| Compound | Symmetry | System | lab value | Theory | Remark | Result |
|---|---|---|---|---|---|---|
| 2H-germanium | - | - | Ge (Fd-3m): volume 22.63 Å³/atom (298 K, diffraction) | WC | - | volume 23.5 Å^3/atom |
| W-Ru-Ni compound W2RuNi | No. 123 | - | - | PET-OMat-S (machine-learned potential) | - | lowest optical phonon frequency at Γ (imaginary shown as negative) 101.7 cm^-1 |
| AlB2-type vanadium diboride | - | - | - | r²SCAN | without LO-TO splitting | highest optical phonon frequency at Γ 935 cm^-1 |
| Li3TaSe4 (lithium tantalum selenide) | No. 215 | - | - | PET-OMat-S (machine-learned potential) | - | volume 31.4 Å^3/atom |
| Mo-Ni compound MoNi3 | No. 47 | - | - | GGA-PBEsol | - | ν_VRH 0.324; longitudinal sound velocity v_l (polycrystalline) 6.250 km/s; polycrystalline transverse sound velocity 3.191 km/s; θ_D from the mean sound velocity 470.9 K |
| Ca2Zn3Se4Te | No. 44 | - | - | r²SCAN | without LO-TO splitting | highest optical phonon frequency at Γ 275 cm^-1 |
| RbScGeBr6 | No. 149 | - | - | r²SCAN | - | volume 36.7 Å^3/atom |
| Ti-Ta-Ag-Al compound TiTaAgAl | No. 47 | - | - | PET-MAD-S 1.6 (machine-learned potential) | - | lowest optical phonon frequency at Γ (imaginary shown as negative) 120.9 cm^-1 |
| Pt-Ni-Sn compound PtNi5Sn2 | No. 139 | - | - | LAK | - | E_f -0.09 eV per atom |
| ordered Mg0.5Cd0.5S | No. 115 | (001) biaxial strain, ε = -2.4% | - | GGA-PBEsol | - | volume 23.3 Å^3/atom |
| Cd3Hg3S2Se4 | No. 1 | - | - | r²SCAN | - | density 6.526 g/cm3; mean nearest-neighbour (NN) spacing 2.591 Å; length of lattice vector a 7.431 Å; lattice constant b 7.435 Å; lattice constant c 7.436 Å; average distance between Cd and its 4 nearest neighbours 2.613 Å |
| Ac4SeS3Br4 | I-42m | - | - | HSE | doubtful: it includes the strain energy of another functional's geometry | ΔE_mix vs. P4/nmm AcSBr and P4/nmm AcSeBr 3.915 meV atom⁻¹ |